DFT results

Calculations on silicon carbide in Imm2 (under 2 GPa) with DFT-HSE06 yield a calculated bandgap energy of 1.0 eV. Experimentally, SiC (hexagonal, P63mc) at ambient pressure has a band gap of 2.86 eV (single crystal, 300 K, indirect, optical absorption). Calculations on B2PAs in P-4m2 (under 16 GPa) with DFT-PBEsol yield an average volume per atom of 12 Å³/atom. Calculations on Hf3IrAl3Si2 in P-62m with TPSS yield an average volume per atom of 16 Å³/atom. With DFT-HSE06, we obtain for ZrPtS2Se2 in C2/m a calculated lowest direct band-gap energy E_dir of 1.181 eV. Calculations on fluorine in R-3m with r²SCAN+D3(BJ) (remark: doubtful: two programs disagree under rVV10) yield an average volume per atom of 14 Å³/atom. Calculations on Rb2Cs2Zn4AsP3 in Cm with DFT-HSE06 yield an average volume per atom of 28 Å³/atom. With HSE12s, we obtain for Mg4IrAuIn2 in P-6m2 a DOS near E_F (about ±0.2 eV) of 0.306 states/eV per atom. With r²SCANh, we obtain for KSbTe2 in R-3m a calculated bandgap energy of 1.3 eV. Calculations on NiAg2 in I4/mmm with DFT-HSE06 yield a lowest zone-center optical phonon frequency (negative if imaginary) of 106.5 cm-1. Calculations on tetragonal zircon BVO in I41/amd (+3% uniaxial strain parallel to [001]) with revTPSS yield an average volume per atom of 15 Å³/atom. In experiments on unstrained BiVO4 (I41/amd), the volume is 14.63 Å³/atom (diffraction). With TM, we obtain for Ga2SiSe in I-42d (remark: doubtful: the cell isn't fully relaxed) an electron effective mass of 0.19 m0. Calculations on InSiTe3 in P-31m (-1.6% uniaxial strain parallel to [1-100]) with MACE-MPA-0+D3(BJ) (machine-learned potential) (remark: without LO-TO splitting) yield an ω_max(Γ) of 493 cm-1.